Calculated properties

compound  space group  case  method  remark  result  experiment
SnTiO3  P2_1/m  -  AM05+U  -  theoretical smallest direct gap 2.425 eV  -
Na2In2S3Se  C2  -  DFT (PBEsol)  -  hole mass (harmonic mean over directions) 0.595 m_e; shear modulus (Hill average) 8.30 GPa; Young's modulus (Hill average) 22.61 GPa; Poisson's ratio (Hill average) 0.361; longitudinal speed of sound in a polycrystal 3.323 km/s  -
Pb5SSe3Te  R3m  -  hybrid DFT (HSE06)  -  theoretical smallest direct gap 0.753 eV  -
Ga2AlPSb2  P3m1  -  hybrid DFT (HSE06)  -  volume 26.1 Å³/atom  -
KZn2Cd2As3  R-3m  -  SevenNet-l3i5 (machine-learned potential)  -  formation energy -0.25 eV/atom  -
defect chalcopyrite CdIn2Te4  -  at p = 3 GPa  DFT (PBEsol)  without LO-TO splitting  highest zone-center phonon frequency 190 cm-1  CdIn2Te4 (I-42m) at ambient pressure: highest zone-centre phonon 169 cm⁻¹ (infrared reflectivity)
chalcopyrite ZnSnN2  I-42d  -  PET-OMat-S+D3(BJ) (machine-learned potential)  -  mean lattice thermal conductivity at 300 K 45.55 W/(m K); lattice thermal conductivity across the c axis at 300 K 44.29 W/(m K); lattice thermal conductivity along the c axis at 300 K 48.07 W/(m K); mean lattice thermal conductivity at 300 K with a single isotope of each element 52.51 W/(m K)  -
InAl5N6  P31m  -  PET-OMAD-S (machine-learned potential)  -  formation energy -1.23 eV/atom  -
Sc7GaN8  P4/mmm  -  DFT (PBEsol)  -  theoretical band gap 0.00 eV  -
KNa2Au3As2  R-3m  -  DFT (PBEsol)  -  volume 23.5 Å³/atom  -
SrRhSi6  P4/mmm  -  DFT (PBEsol)  -  density of states within about 0.2 eV of the Fermi level 0.187 states/eV per atom  -
GaAl2As3  I-4m2  (110)-plane biaxial strain: -2.4%  GFN1-xTB (tight binding)  -  volume 21.9 Å³/atom  -